formula, space group, functional, result, experimental value
Pb3Bi2Se2S4, R-3m, r2SCAN+rVV10, "calculated smallest direct band-gap energy E_g,dir 0.66 eV; calculated E_g (with SOC) 0.15 eV", -
Bi3SbO7, P-1, DFT-r2SCAN, "calculated smallest direct band-gap energy E_g,dir 2.93 eV; calculated E_g (with SOC) 2.59 eV", "band gap 2.71 eV (powder, UV-vis diffuse reflectance)"
KSnP, P63mc, r2SCAN+rVV10, "calculated smallest direct band-gap energy E_g,dir 1.27 eV; calculated E_g (with SOC) 1.13 eV", -
germanium(II) sulfide, Cmcm, r2SCAN+rVV10, "calculated smallest direct band-gap energy E_g,dir 1.17 eV", "GeS (Pnma): smallest direct gap 1.7 eV (single crystal, 20 K, photoreflectance)"
Ac2CdBr8, C2/m, r2SCAN+rVV10, "calculated smallest direct band-gap energy E_g,dir 3.53 eV; calculated E_g (with SOC) 3.44 eV", -
Hg(AsF6)Br, P1, r2SCAN+rVV10, "calculated smallest direct band-gap energy E_g,dir 2.42 eV; calculated E_g (with SOC) 2.15 eV", -
barium monoferrite, Cmc21, r2SCAN+U, "calculated smallest direct band-gap energy E_g,dir 3.57 eV", -
Ac3Si2S8I, C2/c, r2SCAN+rVV10, "calculated smallest direct band-gap energy E_g,dir 3.45 eV; calculated E_g (with SOC) 3.37 eV", -
Nb3TeCl7, P-3m1, r2SCAN+rVV10, "calculated smallest direct band-gap energy E_g,dir 0.88 eV; calculated E_g (with SOC) 0.88 eV", -
ordered Mg0.25Hg0.25Cd0.5Se, I-42m, r2SCAN+rVV10, "calculated smallest direct band-gap energy E_g,dir 1.11 eV; calculated E_g (with SOC) 1.01 eV", -
MnV2Cl6, C2/m, r2SCAN+U+rVV10, "calculated smallest direct band-gap energy E_g,dir 2.87 eV", -
cubic antiperovskite K3OBr, -, r2SCAN+rVV10, "calculated smallest direct band-gap energy E_g,dir 1.32 eV", -